Simulation summary

When triclinic Mn7VB8 [P-1] (intermediate pair) is calculated with SOGGA, the density of states within about 0.4 eV of the Fermi energy is 0.705 states/eV per atom, the DOS spin polarization near E_F is 25.49 %, the cell spin magnetic moment is 22.18 μ_B and the highest spin moment of any atom is 1.755 μ_B.
We ran r²SCAN+SOC on neutral Mg(Au) in cubic MgScAu2 [Fm-3m] (64 atoms/cell) and found that its density of states within about 0.4 eV of the Fermi energy is 0.484 states/eV per atom.
We ran mBEEF on Se(As) (site 3 of 3) in trigonal Al5BN3As3 [P3m1] (1 out of 12) and found that its density of states within about 0.4 eV of the Fermi energy is 0.093 states/eV per atom.
When neutral V(Mo) (15-fold site) in hexagonal Mo4Cr3 [P6/mmm] (28 atoms/cell) is calculated with DFT-LDA, the density of states within about 0.4 eV of the Fermi energy is 0.986 states/eV per atom.
When rhombohedral Ba2IrCu [R3m] is calculated with optB88-vdW, the density of states within about 0.4 eV of the Fermi energy is 0.656 states/eV per atom.
We ran HISS on hexagonal Zr5Si4 [P6_3/mcm] and found that its density of states within about 0.4 eV of the Fermi energy is 0.363 states/eV per atom.
In the lab, CoFe0.5Al0.5 (Pm-3m) shows an ordered moment of 2.68 μB (film, 10 nm, for Fe, 300 K, XMCD sum rules). We ran DFT-LDA on L21 Co2FeAl and found that its density of states within about 0.4 eV of the Fermi energy is 0.617 states/eV per atom, its DOS spin polarization near E_F is -28.32 % and its highest spin moment of any atom is 2.593 μ_B.
When Sn(Co) in D019 MoCo3 (1 out of 18) is calculated with r2SCAN meta-GGA (remark: doubtful), the density of states within about 0.4 eV of the Fermi energy is 0.778 states/eV per atom, the DOS spin polarization near E_F is 8.66 %, the cell spin magnetic moment is 9.342 μ_B and the highest spin moment of any atom is 1.182 μ_B.